Compound	Space group	Case	experimental value	Theory	Result
C$_{7}$H$_{10}$BrNO$_{4}$S	P$\bar{1}$, #2	-	-	r²SCAN+rVV10	shortest H–O distance 1.00 Å; shortest H–N distance 1.03 Å; shortest C–H distance 1.08 Å; shortest C–C distance 1.38 Å; shortest O–S distance 1.45 Å; shortest C–Br distance 1.90 Å
Tl$_{3}$U$_{3}$TiS$_{8}$	R$\bar{3}$m, #166	-	-	r²SCAN+rVV10	modulus of the U atomic spin moment with SO coupling 2.11 μB; modulus of the Ti atomic spin moment with SO coupling 1.06 μB; total spin moment (SOC included) 8.63 μB per formula unit
Ta$_{2}$NbGe	Cmcm, #63	-	-	r²SCAN	CIELAB lightness L* 78; CIELAB red-green coordinate a* 1; b* value 0.00; chroma (C*$_{ab}$) 1
TaWMo$_{2}$	Immm, #71	-	-	r²SCAN	real part of the dielectric function at 633 nm -0.98; ε$_{2}$ at 633 nm 27
CoNiPt$_{6}$	P4/mmm, #123	-	-	r²SCAN	imaginary part of the interband dielectric function at 0.5 eV 113; imaginary part of the interband dielectric function at 0.75 eV 83; imaginary part of the interband dielectric function at 1 eV 61; imaginary part of the interband dielectric function at 1.25 eV 43; imaginary part of the interband dielectric function at 1.5 eV 36; imaginary part of the interband dielectric function at 2 eV 26
Tl$_{3}$Hg$_{2}$ZnF$_{9}$	P$\bar{3}$m1, #164	-	-	r²SCAN	6s orbital population per Tl atom (occupied states) 1.9; occupied Tl 6s band centre relative to the VBM -2.59 eV; 6p orbital population per Tl atom (occupied states) 0.4; occupied Tl 6p band centre relative to the VBM -3.25 eV; 5d orbital population per Hg atom (occupied states) 9.9; occupied Hg 5d band centre relative to the VBM -4.37 eV
ordered Sr$_{0.5}$Ca$_{0.5}$AuBi	P$\bar{3}$m1, #164	-	-	r²SCAN+rVV10	⟨V$_{Bader}$⟩(Sr) 20.6 Å³; ⟨V$_{Bader}$⟩(Ca) 14.6 Å³; ⟨V$_{Bader}$⟩(Au) 30.6 Å³; ⟨V$_{Bader}$⟩(Bi) 35.2 Å³
Sr$_{2}$RhPd$_{3}$Ge$_{4}$	P$\bar{4}$m2, #115	-	-	r²SCAN	calculated bandgap energy 0.00 eV
claudetite (As$_{2}$O$_{3}$)	-	-	density 4020 kg/m³, or 4.02 g/cm³ (monoclinic (claudetite II)), bulk modulus 21 GPa (synchrotron powder diffraction in helium to 30 GPa); As2O3 (amorphous): shear modulus 4.5 GPa, Young's modulus 11.9 GPa, Poisson's ratio 0.32	r²SCAN+rVV10	modulus of rigidity (G) 15.5 GPa; elastic modulus 37.8 GPa; Poisson ratio 0.22; mass per unit volume 4.29 g/cm^3; bulk modulus of elasticity 21.7 GPa; universal anisotropy index A^U 1.3
Ba6RhPd2Pt	R3	-	-	r²SCAN	elastic constant C$_{11}$ 38.2 GPa; elastic constant C$_{12}$ 20.8 GPa; elastic constant C$_{13}$ 20.3 GPa; elastic constant C$_{33}$ 34.1 GPa; elastic constant C$_{44}$ 12.0 GPa; elastic constant C$_{14}$ -1.0 GPa
Ca$_{4}$PbSn	P4/mmm, #123	-	-	r²SCAN shifted to the HSE06 gap + SOC	n$_{⊥c}$ (λ = 589 nm) 3.41; refractive index at 589 nm for light polarized along c 3.37
Zn3Fe8GaO16	Pm	-	-	r²SCAN+U	formation enthalpy -1.72 eV/atom
ordered Ca$_{2}$ZnGe$_{1.25}$Si$_{0.75}$O$_{7}$	P1, #1	-	-	HSE06	calculated bandgap energy 5.32 eV
Sc$_{2}$CuSb$_{4}$	P$\bar{4}$m2, #115	121Sb nuclear gamma resonance (NGR) spectrum	-	r²SCAN	mean isomer shift δ with respect to InSb -0.44 mm/s
LaYCo$_{2}$O$_{6}$	Pmc2$_{1}$, #26	-	-	r²SCAN+U	incompressibility 204 GPa
YNi4Ag	F-43m	-	-	r²SCAN	formation enthalpy -0.24 eV/atom